Calculated properties

tetragonal Mn3Fe3Sn2N2 in P-4m2, #115, biaxially strained by +1.6% in the (100) plane, cell otherwise fixed
functional: PBE
DOS within ~0.2 eV of EF: 0.838 states/eV per atom
spin polarization P close to the Fermi level: -16.46 %
highest spin magnetic moment among all atomic sites: 2.504 μ_B
strain energy: 5.190 meV atom⁻¹
avg. in-plane stress (+ = tension): 4.707 GPa

tetragonal Fe2Au7Cu19 in P4mm, #99
functional: PBE
theoretical k-mesh bandgap (can be wider than the actual bandgap, values under 0.1 eV given as 0): 0.00 eV

filled skutterudite NaFe4Sb12
functional: PBEsol
volume per atom: 22 A^3/atom

Ge3SiO8 in R-3, -3% biaxial strain in the (10-10) plane
functional: PET-MAD-S 1.6 (machine-learned potential)
strain energy: 30.63 meV atom⁻¹
avg. in-plane stress (+ = tension): -20.90 GPa

tetragonal HfSn2O6 in I4/mmm, #139
functional: HSE06@PBE
theoretical band gap: 2.2 eV

tetragonal La2RhCuSb4 in P-4m2, #115
functional: PBE
DOS within ~0.2 eV of EF: 0.592 states/eV per atom

rhombohedral As2FeAlS6 in R3m, #160
functional: PBEsol
magnetic moment: 0.3 μ_B/atom

elpasolite Cs2LiYCl6, ε_[001] = -0.8%, uniaxial
functional: PBE
lowest Γ-point phonon frequency excluding acoustic modes (imaginary reported as negative): 42.13 1/cm
direction-averaged optical dielectric constant: 2.881
mean long-wavelength refractive index: 1.697
Δn (ne − no): 0.000
expt.: unstrained Cs2LiYCl6 (Fm-3m): refractive index = 1.81 (at 305 nm)

tetragonal YSi2TaO8 in I-4, #82
functional: RPBE
remark: doubtful
effective mass of electrons: 4.20 m₀

hexagonal ScTlS2 in P63/mmc, #194
functional: GLLB-SC
theoretical band gap: 2.0 eV
expt.: band gap = 1.51 eV (optical)

B2 CsCl, at p = 0.5 GPa
functional: LDA
direction-averaged optical dielectric constant: 3.212
mean long-wavelength refractive index: 1.792
Δn (ne − no): 0.000
expt.: CsCl (Pm-3m) at ambient pressure: electronic permittivity = 2.6 (table mostly at 300 K), refractive index = 1.644 (at 538 nm)

cubic Li2InPb in Fm-3m, #225, biaxially strained by +3% in the (001) plane, cell otherwise fixed
functional: r²SCAN
average nearest-neighbor distance ⟨dNN⟩: 3.046 Å
shortest Pb–neighbor distance in the first coordination shell: 3.046 Å
first-shell Pb bond distance (max.): 3.046 Å

tetragonal Ba2ZrSnO6 in P4/mmm, #123, ordered P4/mmm structure with 33% unlike-atom pairs
functional: BLYP
volume per atom: 16 A^3/atom

tetragonal Pb2FeNbO6 in P4/mmm, #123, +1.6% (001) biaxial strain
functional: MACE-MPA-0 (machine-learned potential)
volume per atom: 14 A^3/atom

AlP in P-6m2
functional: r²SCAN
bulk modulus K: 96 GPa
expt.: AlP (F-43m): bulk modulus = 95 GPa

monoclinic HfTiS4 in P2/m, #10, shear strain of +1.5% between the [010] and [001] directions
functional: rev-vdW-DF2
strain energy: 0.889 meV atom⁻¹
tangential stress: 0.944 GPa